Computed values

[r2SCAN meta-GGA] cubic double perovskite Ba2FeMoO6: ΔHf = -2.6 eV/atom
[r2SCAN meta-GGA] tetragonal CsClO4 (I4_1/amd, tetragonal): magnetization M = 0.0 μB/atom
[HSE06 hybrid DFT] trigonal LuZnON (P3m1, trigonal): theoretical bandgap energy = 3.1 eV
[rev-vdW-DF2] 2H-TaTe2 (P6_3/mmc, hexagonal): magnetization M = 0.0 μB/atom
[DFT (PBE)] trigonal CaAl2Si2 (P-3m1, trigonal): cell volume per atom = 21 A^3/atom; vs lab value: volume = 21.11 Å³/atom (diffraction)
[HSE06 hybrid DFT] TiP2Se3S3 (P-3): theoretical bandgap energy = 2.0 eV
[r2SCAN+U] CrVMoO7 (P-1): density = 3.70 g/cc, E_hull (compound itself excluded from the hull) = -2 meV per atom
[r2SCAN meta-GGA] trigonal MnGe5As2 (P3m1, trigonal): cell volume per atom = 23 A^3/atom
[r2SCAN meta-GGA] Cs2AgBiBr6 (Fm-3m): density = 4.83 g/cc, E_hull (compound itself excluded from the hull) = -10 meV per atom, cohesive energy of the solid = 2.76 eV/atom
[r2SCAN meta-GGA] ScTiRh2Ge2 (Pnma): density = 7.74 g/cc, E_hull (compound itself excluded from the hull) = 38 meV per atom, cohesive energy of the solid = 5.46 eV/atom, electronic density of states at the Fermi level N(EF) = 0.42 per eV per atom
[r2SCAN+rVV10] Rb2LiSb (Fm-3m), no spin: ΔHf = -0.2 eV/atom
[r2SCAN meta-GGA] orthorhombic CrSbO3 (Pnma, orthorhombic): maximal altermagnetic spin-splitting energy = 0.31 eV, mean altermagnetic band splitting = 0.048 eV, energy of the lowest non-altermagnetic order relative to the lowest altermagnetic order = 1.4 meV per magnetic atom
[r2SCAN+rVV10] monoclinic LiOsO4 (P2/c, monoclinic): ΔHf = -1.4 eV/atom
[r2SCAN meta-GGA] double perovskite Ca2FeWO6: cell volume per atom = 12 A^3/atom
[r2SCAN meta-GGA] hexagonal Sr3Al2Ge3 (P-62m, hexagonal): ΔHf = -0.6 eV/atom
[r2SCAN+rVV10] trigonal TiNi2P2 (P-3m1, trigonal): ΔHf = -0.9 eV/atom
[HSE06 hybrid DFT] rhombohedral NaLiWO4 (R-3, rhombohedral): cell volume per atom = 16 A^3/atom
[DFT (PBE)] tetragonal Mg2PdH (I4/mcm, tetragonal): ΔHf = -0.4 eV/atom
[r2SCAN meta-GGA] monoclinic Ca4Ta2O9 (C2, monoclinic), spin-paired calculation: ΔHf = -3.3 eV/atom
[r2SCAN meta-GGA] A15 Zr3Au (Pm-3n): bulk modulus B = 124 GPa
[r2SCAN meta-GGA] trigonal BaLaZn2Sn2 (P-3m1, trigonal): ΔHf = -0.7 eV/atom
[r2SCAN meta-GGA] MgHfOsSn (F-43m): density = 12.06 g/cc, E_hull (compound itself excluded from the hull) = 225 meV per atom, cohesive energy of the solid = 5.12 eV/atom
[r2SCAN meta-GGA] Ti2FeGa8 (P4/mmm): ΔHf = -0.3 eV/atom
[r2SCAN+rVV10] rhombohedral Li4SrBi2 (R-3m, rhombohedral): cell volume per atom = 24 A^3/atom
[RPBE against the same mixture] hexagonal ThPtGe (P6_3mc, hexagonal), compare: mixture: RPBE energy relative to the mixture of competing phases = -80 meV per atom
[r2SCAN meta-GGA] layered LiMoO2 (R-3m, rhombohedral): magnetization M = 0.0 μB/atom
[DFT (PBE)] cubic Ca3TlN (Pm-3m, cubic): density = 4.64 g/cc, E_hull (compound itself excluded from the hull) = 23 meV per atom, cohesive energy of the solid = 3.23 eV/atom, electronic density of states at the Fermi level N(EF) = 0.64 per eV per atom
[r2SCAN+rVV10] NaAcS2 (I41/amd): G = 25.3 GPa, modulus of elasticity = 64 GPa
[r2SCAN+U] rhombohedral Na2Mn3F12 (R3, rhombohedral) (remark: the magnetic order is undecided): maximum atomic magnetic moment μ_max = 4.15 Bohr magnetons, saturation magnetization = 0.26 T, min(E_non-FM) − EFM = -3.9 meV per magnetic atom
[r2SCAN meta-GGA] LiCoBe4 (F-43m): cell volume per atom = 9 A^3/atom
[r2SCAN+rVV10] rhombohedral TlSnBr3 (R3, rhombohedral): cell volume per atom = 39 A^3/atom
[r2SCAN meta-GGA] CrO2 (Pbcn): density = 5.00 g/cc, E_hull (compound itself excluded from the hull) = 36 meV per atom, cohesive energy of the solid = 5.21 eV/atom, electronic density of states at the Fermi level N(EF) = 0.22 per eV per atom; vs lab value: CrO2 (P42/mnm): cohesive energy = 5.16 eV per atom; CrO2 (rutile, P42/mnm): density = 4.89 g/cm³ (X-ray density)